First-principles data

Task: estimate the DFT-PBE result for LaRu2As2 in No. 139.
Answer: mean atomic volume 19.2 Å³ per atom

Task: estimate the DFT (r2SCAN) result for AlGaZnO4 in No. 160.
Answer: mean atomic volume 10.3 Å³ per atom

Task: estimate the PBE+D3(BJ) result for ordered Sn0.2Si0.8C in No. 156 (+4.5% uniaxial strain along [11-20]).
Answer: mean atomic volume 11.7 Å³ per atom

Task: estimate the PBE+D3(BJ) result for Al2B2N3As in No. 160.
Answer: mean atomic volume 10.2 Å³ per atom

Task: estimate the DFT-PBE result for Li4Cl3Br in R-3m (at 8 GPa).
Answer: mean atomic volume 15.1 Å³ per atom

Q: What does PET-MAD-S 1.6 (machine-learned potential) give for GeGa2Te4 in I-4m2?
A: The mean atomic volume is 27.8 Å³ per atom.

Q: What does DFT-PBE give for ZnMnTe2 in No. 12?
A: The mean atomic volume is 24.0 Å³ per atom.

Q: What does PET-OMAD-S (machine-learned potential) give for Hf2ZrN2 in R-3m (-1.2% biaxial strain in the (10-10) plane)?
A: The mean atomic volume is 13.6 Å³ per atom.

Q: What does PBE+D3(BJ)-ATM give for ZrPtS4 in No. 10?
A: The mean atomic volume is 20.0 Å³ per atom.

Task: estimate the DFT (r2SCAN) result for CaHf2O5 in No. 63 (+0.75% biaxial strain in the (001) plane).
Answer: mean atomic volume 14.5 Å³ per atom

Task: estimate the optB88-vdW result for SrZn2N2 in No. 10.
Answer: mean atomic volume 15.1 Å³ per atom

Q: What does PET-OMat-S (machine-learned potential) give for IrNi5Cu2Al8 in No. 65?
A: The mean atomic volume is 12.6 Å³ per atom.

Task: estimate the SevenNet-l3i5 (machine-learned potential) result for tetragonal ZrO2 (-1% biaxial strain in the (001) plane).
Answer: mean atomic volume 11.6 Å³ per atom
In experiments on unstrained ZrO2 (P42/nmc), the volume is 11.16 Å³/atom (diffraction).

Task: estimate the DFT-PBE result for Pb3S2Se in P-3m1.
Answer: mean atomic volume 27.9 Å³ per atom

Q: What does DFT-PBEsol give for Zr3TiO8 in I-42m (-2% biaxial strain in the (110) plane)?
A: The mean atomic volume is 10.8 Å³ per atom.

Q: What does DFT (LDA) give for GeSiS2Se2 in C2 (+0.5% uniaxial strain along [001])?
A: The mean atomic volume is 23.3 Å³ per atom.

Task: estimate the PET-OMAD-S (machine-learned potential) result for Sn3SeTe2 in No. 164 (at 8 GPa).
Answer: mean atomic volume 25.8 Å³ per atom

Task: estimate the PET-OMat-S (machine-learned potential) result for ZrTiO4 in P-421m.
Answer: mean atomic volume 11.9 Å³ per atom

Q: What does GFN1-xTB (tight binding) give for WS3 in No. 191 (at 4 GPa)?
A: The mean atomic volume is 26.4 Å³ per atom.

Task: estimate the revTPSS result for W3Al5 in No. 123.
Answer: mean atomic volume 15.0 Å³ per atom

Q: What does MACE-MPA-0 (machine-learned potential) give for Ba3Bi2O6 in No. 139?
A: The mean atomic volume is 20.0 Å³ per atom.

Task: estimate the PET-OMat-S (machine-learned potential) result for R8 Sn in No. 148.
Answer: mean atomic volume 32.2 Å³ per atom
When Sn (I41/amd) is measured, the volume is 27.06 Å³/atom (298 K, diffraction).

Task: estimate the DFT-PBE result for LuTaO4 in No. 115.
Answer: mean atomic volume 11.5 Å³ per atom
As measured, LuTaO4 (P2/c) has a volume of 11.92 Å³/atom (diffraction).

Q: What does PET-MAD-S 1.6 (machine-learned potential) give for ordered Ta0.5Nb0.5C in No. 174 (+1.2% biaxial strain in the (0001) plane)?
A: The mean atomic volume is 12.5 Å³ per atom.

Task: estimate the MACE-MPA-0 (machine-learned potential) result for Li2BeSiO4 in No. 7.
Answer: mean atomic volume 9.2 Å³ per atom
In the lab, it shows a volume of 8.88 Å³/atom (diffraction).

Q: What does PET-MAD-S 1.6 (machine-learned potential) give for AgCuAl2 in No. 187?
A: The mean atomic volume is 15.0 Å³ per atom.

Task: estimate the PET-OMat-S (machine-learned potential) result for C54 TiSi2 in No. 70 (at 7.5 GPa).
Answer: mean atomic volume 13.4 Å³ per atom
In experiments on TiSi2 (Fddd) at ambient pressure, the volume is 14.14 Å³/atom (diffraction).

Task: estimate the MACE-MPA-0 (machine-learned potential) result for CaYPS in No. 123 (-1.6% biaxial strain in the (100) plane).
Answer: mean atomic volume 22.5 Å³ per atom

Q: What does DFT-PBE give for YIn2N3 in No. 164?
A: The mean atomic volume is 13.6 Å³ per atom.

Task: estimate the DFT (LDA) result for Sn5SiC6 in P31m.
Answer: mean atomic volume 14.8 Å³ per atom

Task: estimate the SevenNet-l3i5 (machine-learned potential) result for SnSiC2 in P3m1.
Answer: mean atomic volume 13.2 Å³ per atom

Q: What does GFN1-xTB (tight binding) give for In2GaP3 in No. 156?
A: The mean atomic volume is 24.9 Å³ per atom.